First-principles data

- PbIr$_{4}$S$_{8}$ (C2, monoclinic): r2SCAN meta-GGA formation enthalpy -0.56 eV/atom
- TlAgSe (Pnma, orthorhombic): r2SCAN meta-GGA formation enthalpy -0.31 eV/atom; vs observed: formation enthalpy = -74.3 kJ/mol (298 K, EMF)
- ordered VW$_{0.75}$Mo$_{0.25}$ (Pmmm, orthorhombic): r2SCAN meta-GGA formation enthalpy -0.09 eV/atom
- Zr2Ru5AlSi2 (P4/mbm): r2SCAN meta-GGA formation enthalpy -0.79 eV/atom
- Ag$_{2}$In$_{3}$ (P$\bar{3}$m1, trigonal): r2SCAN meta-GGA formation enthalpy 0.00 eV/atom
- CoNiZnAl (F$\bar{4}$3m, cubic): r2SCAN meta-GGA formation enthalpy -0.37 eV/atom
- CaCrH$_{5}$ (Pnma, orthorhombic): r2SCAN meta-GGA formation enthalpy -0.35 eV/atom
- Sr$_{2}$NiIr$_{3}$Ge$_{4}$ (P$\bar{4}$m2, tetragonal): r2SCAN meta-GGA formation enthalpy -0.59 eV/atom
- CeHo$_{5}$N$_{6}$ (C2/m, monoclinic): r2SCAN meta-GGA formation enthalpy -1.98 eV/atom
- Na$_{2}$As$_{2}$Se$_{5}$ (C2/m, monoclinic): r2SCAN+rVV10 formation enthalpy -0.47 eV/atom
- alpha-Na$_{3}$SbS$_{4}$: r2SCAN meta-GGA formation enthalpy -0.94 eV/atom
- Ba$_{2}$ZrVS$_{6}$ (Fm$\bar{3}$m, cubic): r2SCAN meta-GGA formation enthalpy -1.81 eV/atom
- Ti6AsN4 (Cmcm): r2SCAN meta-GGA formation enthalpy -1.65 eV/atom
- Ta$_{2}$SnB (P6$_{3}$/mmc, hexagonal): r2SCAN meta-GGA formation enthalpy -0.42 eV/atom
- Fe$_{3}$(HPO$_{4}$)$_{4}$·4H$_{2}$O (P2$_{1}$/c, monoclinic): r2SCAN+U formation enthalpy -1.73 eV/atom
- Sr$_{2}$Pt$_{3}$AuBi$_{4}$ (P$\bar{4}$m2, tetragonal): r2SCAN+rVV10 formation enthalpy -0.57 eV/atom
- Rb$_{4}$PoO$_{4}$ (P$\bar{1}$, triclinic): r2SCAN meta-GGA formation enthalpy -1.38 eV/atom
- LuNpPO (Pmc21): r2SCAN meta-GGA formation enthalpy -2.08 eV/atom
- Ba$_{8}$Y$_{4}$Cu$_{12}$O$_{27}$ (C2/m, monoclinic): r2SCAN meta-GGA formation enthalpy -2.07 eV/atom
- ScRhCuIn (F$\bar{4}$3m, cubic): r2SCAN meta-GGA formation enthalpy -0.57 eV/atom
- Ti$_{6}$NiZn$_{5}$ (Immm, orthorhombic): r2SCAN meta-GGA formation enthalpy -0.24 eV/atom
- YInSe$_{3}$ (R3m, rhombohedral): r2SCAN+rVV10 formation enthalpy -1.40 eV/atom
- W$_{3}$MoSe$_{4}$S$_{4}$ (P3m1, trigonal): r2SCAN+rVV10 formation enthalpy -0.77 eV/atom
- Bi2 Ce1 Cl1 O4 (P4/mmm, No. 123): r2SCAN+U formation enthalpy -2.25 eV/atom
- KAg2NpBr8 (P-1): r2SCAN+rVV10 formation enthalpy -1.14 eV/atom
- GdNi$_{12}$B$_{6}$ (Cmc2$_{1}$, orthorhombic): r2SCAN meta-GGA formation enthalpy -0.40 eV/atom
- Ra$_{2}$CdSb$_{2}$ (Ibam, orthorhombic): r2SCAN+rVV10 formation enthalpy -0.97 eV/atom
- MgPd$_{7}$Cu$_{4}$ (P$\bar{1}$, triclinic): r2SCAN meta-GGA formation enthalpy -0.20 eV/atom
- BaFe$_{2}$O(BO$_{3}$)$_{2}$ (R32, rhombohedral): r2SCAN+U formation enthalpy -2.39 eV/atom
- MgAg$_{3}$Zn (C2/c, monoclinic): r2SCAN meta-GGA formation enthalpy -0.10 eV/atom
- FeIn$_{2}$SnO$_{6}$ (P1, triclinic): r2SCAN+U formation enthalpy -1.82 eV/atom
- Rb$_{2}$Ag$_{2}$SeS (Amm2, orthorhombic): r2SCAN+rVV10 formation enthalpy -0.74 eV/atom